Simulation summary

Task: estimate the DFT-PBE result for Pd2Si (space group Fm-3m) (+1.5% biaxial strain in the (001) plane).
Answer: DOS within ~0.2 eV of EF 0.478 states/eV per atom, Fermi velocity averaged over the Fermi surface 6.656 10⁵ m/s, strain energy -1.147 meV/atom and direction-averaged in-plane stress σip (positive for tension) 1.351 GPa

Q: What does PW91 give for GaLiO2 (space group P4/mmm, No. 123) (-1.6% uniaxial strain along [001]) (remark: doubtful)?
A: The directionally averaged hole effective mass (harmonic mean) is 1.174 m_e.

Task: estimate the SCAN result for cubic O3SrV (no spin).
Answer: DOS within ~0.4 eV of EF 0.331 states/eV per atom

Task: estimate the DFT-PBE result for ZnSn2GeO4 (space group Cm) (+2.4% biaxial strain in the (100) plane).
Answer: a 5.484 angstrom, lattice parameter b 5.590 angstrom, lattice parameter c 9.653 angstrom, theoretical density 5.105 g cm⁻³, nearest-neighbor distance averaged over all atoms 2.062 angstrom and min. Zn–1NN distance 2.073 angstrom

Q: What does DFT (LDA) give for BiSb3Te6 (space group R3m, No. 160) (+1% biaxial strain in the (0001) plane)?
A: The mean atomic volume is 32 Å³/atom.

Task: estimate the DFT-PBE result for InNPSc (space group P3m1, No. 156).
Answer: minimum optical phonon frequency ω_min at the Γ point (imaginary modes negative) 91.64 cm-1

Task: estimate the DFT-PBEsol result for ordered CdTe0.75Se0.25 (space group P-43m, No. 215).
Answer: electron effective mass m* 0.05 m_e

Task: estimate the PET-MAD-S 1.6+D3(BJ) (machine-learned potential) result for ordered Sn0.5Ge0.5F4 (space group C2/m, No. 12) (remark: without LO-TO splitting).
Answer: highest optical phonon frequency at Γ 802 cm-1

Task: estimate the DFT-PBEsol result for LaNb2O8Y (space group C2, No. 5) (remark: doubtful).
Answer: electron effective mass m* 1.27 m_e

Q: What does DFT-r2SCAN give for CdZnTe2 (space group Cm) (+1.5% biaxial strain in the (001) plane)?
A: The mean atomic volume is 32 Å³/atom.

Q: What does DFT-PBE give for Al2GaInN4 (space group Pm, No. 6)?
A: The directionally averaged hole effective mass (harmonic mean) is 0.555 m_e.

Q: What does DFT-PBE give for LaCuOSe (space group P4/nmm) (+1% biaxial strain in the (110) plane) (remark: doubtful)?
A: The direction-averaged in-plane stress σip (positive for tension) is 1.318 GPa.

Task: estimate the DFT-PBE result for Co2HfPdSi4 (space group Pm, No. 6).
Answer: heat of formation -0.4 eV per atom

Task: estimate the DFT-r2SCAN result for Ti5VO10 (space group Amm2).
Answer: DOS within ~0.4 eV of EF 0.456 states/eV per atom, spin polarization near EF 86.98 % and largest local spin magnetic moment μ_spin 1.653 μB

Q: What does rigid-ion Morse (force field) give for O8Si3Ti (space group P-6m2, No. 187) (P-6m2 order with 50% unlike pairs)?
A: The mean atomic volume is 18 Å³/atom.

Task: estimate the DFT-PBE result for α-Ga2O3 (space group R-3c) (+1.2% uniaxial strain along [0001]).
Answer: mean atomic volume 10 Å³/atom
Experimentally, unstrained Ga2O3 (C2/m) has a volume of 10.44 Å³/atom (273 K, diffraction).

Task: estimate the PET-OMAD-S (machine-learned potential) result for MoN2Zr (space group R-3m, No. 166).
Answer: isotropic shear modulus μ (Hill approximation) 83.36 GPa, Young's modulus (Voigt–Reuss–Hill average) 227.6 GPa, elastic tensor component C11 386.8 GPa, elastic tensor component C12 264.9 GPa, elastic tensor component C13 207.6 GPa and elastic tensor component C33 405.3 GPa

Q: What does DFT-PBE give for ordered Al0.5Ga0.5N (space group P3m1, No. 156) (on the lattice of AlInN2) (remark: without LO-TO splitting)?
A: The highest optical phonon frequency at Γ is 552 cm-1.

Q: What does DFT-PBE give for CoCuNiRh (space group Pmm2, No. 25) (Pmm2 order with 50% unlike pairs)?
A: The calculated band-gap energy is 0.0 eV.

Q: What does PET-MAD-S 1.6 (machine-learned potential) give for HfZrSnSe6 (space group P3m1) (remark: doubtful: it includes the strain energy of another functional's geometry)?
A: The heat of formation is -1.2 eV per atom.

Q: What does DFT-PBEsol give for CN4Ta5 (space group R-3m, No. 166) (at 1.5 GPa)?
A: The volume strain εV is -0.438 %.

Q: What does DFT (LDA) give for Br2Mn (space group C2/m, No. 12) (remark: doubtful: it includes the strain energy of another functional's geometry)?
A: The heat of formation is -0.8 eV per atom.
Measurements on Br2Mn (P-3m1) find a formation enthalpy of -379.4 kJ/mol (298 K).

Q: What does MACE-MPA-0 (machine-learned potential) give for ScNi6AsP3 (space group P-6m2)?
A: The isotropic shear modulus μ (Hill approximation) is 58.47 GPa and the Young's modulus (Voigt–Reuss–Hill average) is 156.1 GPa.

Task: estimate the DFT-PBE result for VCrMo2N4 (space group P-3m1) (-2.4% biaxial strain in the (0001) plane) (remark: doubtful).
Answer: mean atomic volume 9 Å³/atom